Calculated properties

In₂Al₅ in No. 166 (ε_[112̄0] = +1.2%, uniaxial) was studied in PBE, where its lattice constant c equals 51.14 Å, its density equals 4.348 g/cm³, its mean distance to the nearest neighbour equals 2.882 Å, its shortest distance from In to its first shell of neighbours equals 3.054 Å, its longest distance from In to its first shell of neighbours equals 3.382 Å and its mean transverse strain equals -0.367 %.

Within PBEsol, Ba₂ScTaO₆ in No. 123 (ε_[100] = +0.5%, uniaxial) is found to have a lattice constant c of 8.268 Å, a density of 7.152 g/cm³, a mean distance to the nearest neighbour of 2.163 Å, a shortest distance from Sc to its first shell of neighbours of 2.040 Å, a longest distance from Sc to its first shell of neighbours of 2.187 Å and a mean transverse strain of -0.110 %.

Within PBEsol, cinnabar mercury(II) telluride in No. 152 (remark: doubtful) is found to have a lattice constant c of 10.17 Å.

HfTiVN₃ in No. 156 ((101̄0)-plane biaxial strain: -1.6%) was studied in r2SCAN, where its lattice constant c equals 7.218 Å, its density equals 9.056 g/cm³, its mean distance to the nearest neighbour equals 2.112 Å, its shortest distance from V to its first shell of neighbours equals 2.080 Å, its longest distance from V to its first shell of neighbours equals 2.146 Å and its strain normal to the (10-10) plane equals 1.237 %.

Within r2SCAN, Bi₂Se in No. 164 ((101̄0)-plane biaxial strain: +2%) is found to have a lattice constant c of 24.94 Å, a density of 8.496 g/cm³, a mean distance to the nearest neighbour of 3.006 Å, a shortest distance from Se to its first shell of neighbours of 2.924 Å, a longest distance from Se to its first shell of neighbours of 3.404 Å and a strain normal to the (10-10) plane of -1.784 %.

WMoN₂ in No. 164 ((101̄0)-plane biaxial strain: -1%) was studied in PBEsol, where its lattice constant c equals 5.639 Å, its density equals 13.07 g/cm³, its mean distance to the nearest neighbour equals 2.155 Å, its shortest distance from Mo to its first shell of neighbours equals 2.160 Å, its longest distance from Mo to its first shell of neighbours equals 2.164 Å and its strain normal to the (10-10) plane equals 0.844 %.

Within PBEsol, Co₃Ir₂Si₁₀ in No. 166 ((010)-plane biaxial strain: -0.8%) is found to have a lattice constant c of 47.69 Å, a density of 6.931 g/cm³, a mean distance to the nearest neighbour of 2.291 Å, a shortest distance from Ir to its first shell of neighbours of 2.410 Å, a longest distance from Ir to its first shell of neighbours of 2.505 Å and a strain normal to the (010) plane of 0.863 %.

t-hafnium(IV) oxide (ε_[100] = -0.8%, uniaxial) was studied in r2SCAN, where its lattice constant c equals 5.207 Å, its density equals 10.53 g/cm³, its mean distance to the nearest neighbour equals 2.056 Å, its shortest distance from O to its first shell of neighbours equals 2.052 Å, its longest distance from O to its first shell of neighbours equals 2.063 Å and its mean transverse strain equals 0.285 %. In experiments on unstrained HfO2 (phase not stated), the density is 10.2 g/cm³.

LaMnZn₂ in No. 123 (ε_[100] = -3%, uniaxial) was studied in PBEsol, where its lattice constant c equals 7.173 Å, its density equals 7.388 g/cm³, its mean distance to the nearest neighbour equals 2.735 Å, its shortest distance from La to its first shell of neighbours equals 3.101 Å, its longest distance from La to its first shell of neighbours equals 3.586 Å and its mean transverse strain equals 1.332 %.

Sc₄InN₅ in No. 166 (ε_[112̄0] = -0.75%, uniaxial) was studied in r2SCAN, where its lattice constant c equals 39.21 Å, its density equals 5.194 g/cm³, its mean distance to the nearest neighbour equals 2.254 Å, its shortest distance from In to its first shell of neighbours equals 2.303 Å, its longest distance from In to its first shell of neighbours equals 2.319 Å and its mean transverse strain equals 0.160 %.

Within r2SCAN+D3(BJ), dibarium nitride (Ba₂N) in No. 166 is found to have a lattice constant c of 22.67 Å, a density of 4.610 g/cm³ and a mean distance to the nearest neighbour of 2.741 Å. In experiments on it, a = 4.029, c = 22.425 Å (293 K, diffraction).

IrCuAl₃ in No. 156 ((101̄0)-plane biaxial strain: -3.6%) was studied in PBE, where its lattice constant c equals 4.895 Å, its density equals 7.470 g/cm³, its mean distance to the nearest neighbour equals 2.427 Å, its shortest distance from Cu to its first shell of neighbours equals 2.404 Å, its longest distance from Cu to its first shell of neighbours equals 2.900 Å and its strain normal to the (10-10) plane equals 2.864 %.

Within PBE, CdMgSn₂O₆ in No. 146 ((112̄0)-plane biaxial strain: -2.4%) is found to have a lattice constant c of 14.29 Å, a density of 6.412 g/cm³, a mean distance to the nearest neighbour of 2.070 Å, a shortest distance from O to its first shell of neighbours of 2.046 Å, a longest distance from O to its first shell of neighbours of 2.215 Å and a strain normal to the (11-20) plane of 1.822 %.

Within r2SCAN+D3(BJ), arsenous iodide (AsI₃) in No. 148 (ε_[11̄00] = +1.6%, uniaxial) is found to have a lattice constant c of 20.65 Å, a density of 4.842 g/cm³ and a mean transverse strain of -0.157 %. When unstrained AsI3 (DO5, R-3) is measured, a = 7.19, c = 21.38 Å. When unstrained AsI3 (hexagonal, R-3) is measured, the density is 4.73 g/cm³ (298 K).

Within PBEsol, Co₄GeSi₃ in No. 146 ((101̄0)-plane biaxial strain: -2.4%) is found to have a lattice constant c of 7.547 Å, a density of 7.639 g/cm³, a mean distance to the nearest neighbour of 2.289 Å, a shortest distance from Si to its first shell of neighbours of 2.276 Å, a longest distance from Si to its first shell of neighbours of 2.787 Å and a strain normal to the (10-10) plane of 2.066 %.

Within PBE, MgHgZn₂Te₄ in No. 115 (ε_[100] = -2.25%, uniaxial) is found to have a lattice constant c of 12.99 Å, a density of 5.592 g/cm³, a mean distance to the nearest neighbour of 2.719 Å, a shortest distance from Zn to its first shell of neighbours of 2.675 Å, a longest distance from Zn to its first shell of neighbours of 2.701 Å and a mean transverse strain of 0.656 %.

Within PBEsol, Pb₃SnRu₂O₉ in No. 123 ((100)-plane biaxial strain: -1%) is found to have a lattice constant c of 11.84 Å, a density of 9.622 g/cm³, a mean distance to the nearest neighbour of 2.120 Å, a shortest distance from Sn to its first shell of neighbours of 1.971 Å, a longest distance from Sn to its first shell of neighbours of 2.056 Å and a strain normal to the (100) plane of 0.854 %.

Within LDA, MgZnO₂ in No. 123 (ε_[100] = -1%, uniaxial) is found to have a lattice constant c of 4.205 Å, a density of 5.495 g/cm³, a mean distance to the nearest neighbour of 2.091 Å, a shortest distance from Mg to its first shell of neighbours of 2.091 Å, a longest distance from Mg to its first shell of neighbours of 2.102 Å and a mean transverse strain of 0.261 %.

Within r2SCAN, KCo₂In₉ in No. 191 ((101̄0)-plane biaxial strain: +1.5%) is found to have a lattice constant c of 4.298 Å, a density of 6.888 g/cm³, a mean distance to the nearest neighbour of 2.797 Å, a shortest distance from K to its first shell of neighbours of 3.804 Å, a longest distance from K to its first shell of neighbours of 4.446 Å and a strain normal to the (10-10) plane of -1.010 %. When unstrained KCo2In9 (P6/mmm) is measured, a = 8.791, c = 4.236 Å (293 K, diffraction).

Within PBEsol, Mn₂Ni₄InGa in No. 166 (ε_[11̄00] = -3.6%, uniaxial) is found to have a lattice constant c of 20.48 Å, a density of 8.894 g/cm³, a mean distance to the nearest neighbour of 2.451 Å, a shortest distance from Mn to its first shell of neighbours of 2.437 Å, a longest distance from Mn to its first shell of neighbours of 2.999 Å and a mean transverse strain of 1.525 %.

InGa2As2Sb in P3m1 (+1% biaxial strain in the (10-10) plane) was studied in LDA, where its lattice constant c equals 10.35 Å, its density equals 5.563 g/cm³, its mean distance to the nearest neighbour equals 2.515 Å, its shortest distance from As to its first shell of neighbours equals 2.436 Å, its longest distance from As to its first shell of neighbours equals 2.635 Å and its strain normal to the (10-10) plane equals -0.709 %.

RbCl₃ in No. 139 was studied in PBEsol (remark: doubtful), where its lattice constant c equals 11.84 Å.

GaAlNP in No. 156 ((101̄0)-plane biaxial strain: -2%) was studied in PBEsol, where its lattice constant c equals 5.700 Å, its density equals 3.897 g/cm³, its mean distance to the nearest neighbour equals 2.014 Å, its shortest distance from Al to its first shell of neighbours equals 1.869 Å, its longest distance from Al to its first shell of neighbours equals 1.869 Å and its strain normal to the (10-10) plane equals 1.848 %.

Sr₂TiNbO₆ in No. 123 ((100)-plane biaxial strain: -0.8%) was studied in PBE, where its lattice constant c equals 7.937 Å, its density equals 5.392 g/cm³, its mean distance to the nearest neighbour equals 2.134 Å, its shortest distance from Ti to its first shell of neighbours equals 1.971 Å, its longest distance from Ti to its first shell of neighbours equals 2.012 Å and its strain normal to the (100) plane equals 0.448 %.

Lu2Ge2O5 in P-3m1 (at 6 GPa) was studied in PBE (remark: doubtful), where its lattice constant c equals 12.32 Å, its density equals 7.921 g/cm³ and its change in volume equals -11.97 %.

Li₂TaNbO₆ in No. 148 ((112̄0)-plane biaxial strain: -3%) was studied in PBE, where its lattice constant c equals 13.44 Å, its density equals 6.131 g/cm³, its mean distance to the nearest neighbour equals 1.950 Å, its shortest distance from Ta to its first shell of neighbours equals 1.969 Å, its longest distance from Ta to its first shell of neighbours equals 1.995 Å and its strain normal to the (11-20) plane equals 1.744 %.

ZrMoS₄ in No. 187 (ε_[112̄0] = -1.5%, uniaxial) was studied in PBE+D3(BJ), where its lattice constant c equals 12.03 Å, its density equals 4.555 g/cm³, its mean distance to the nearest neighbour equals 2.475 Å, its shortest distance from Zr to its first shell of neighbours equals 2.516 Å, its longest distance from Zr to its first shell of neighbours equals 2.523 Å and its mean transverse strain equals 0.380 %.

Within PBEsol, RuCo₃Si₄ in No. 146 (ε_[11̄00] = -3%, uniaxial) is found to have a lattice constant c of 7.869 Å, a density of 7.299 g/cm³, a mean distance to the nearest neighbour of 2.295 Å, a shortest distance from Ru to its first shell of neighbours of 2.334 Å, a longest distance from Ru to its first shell of neighbours of 2.819 Å and a mean transverse strain of 0.908 %.

TaNbRu₆ in No. 123 (ε_[100] = -1.5%, uniaxial) was studied in r2SCAN, where its lattice constant c equals 7.777 Å, its density equals 12.59 g/cm³, its mean distance to the nearest neighbour equals 2.727 Å, its shortest distance from Ru to its first shell of neighbours equals 2.726 Å, its longest distance from Ru to its first shell of neighbours equals 2.755 Å and its mean transverse strain equals 0.588 %.

hexagonal-diamond germanium in No. 194 ((101̄0)-plane biaxial strain: -2.4%) was studied in PBEsol, where its lattice constant c equals 6.448 Å, its density equals 5.434 g/cm³, its mean distance to the nearest neighbour equals 2.429 Å, its shortest distance from Ge to its first shell of neighbours equals 2.429 Å, its longest distance from Ge to its first shell of neighbours equals 2.448 Å and its strain normal to the (10-10) plane equals 1.404 %. In experiments on Ge (P63/mmc), a = 3.986, c = 6.577 Å (nanostructure, synchrotron X-ray diffraction). In experiments on unstrained Ge (cubic, Fd-3m), the density is 5.323 g/cm³ (298 K).

Within LDA, potassium acid fluoride (KHF₂) in No. 140 (ε_[100] = -0.75%, uniaxial) is found to have a lattice constant c of 6.519 Å, a density of 2.679 g/cm³, a mean distance to the nearest neighbour of 1.517 Å, a shortest distance from F to its first shell of neighbours of 1.143 Å, a longest distance from F to its first shell of neighbours of 1.143 Å and a mean transverse strain of 0.250 %. In experiments on unstrained KHF2 (tetragonal, I4/mcm), a = 5.681, c = 6.824 Å. In experiments on unstrained KHF2 (α, I4/mcm), the density is 2.37 g/cm³ (relative density).

SnPb₂Ge₃ in No. 119 (ε_[100] = +1.5%, uniaxial) was studied in PBEsol, where its lattice constant c equals 18.66 Å, its density equals 6.759 g/cm³, its mean distance to the nearest neighbour equals 2.702 Å, its shortest distance from Ge to its first shell of neighbours equals 2.672 Å, its longest distance from Ge to its first shell of neighbours equals 2.737 Å and its mean transverse strain equals -0.426 %.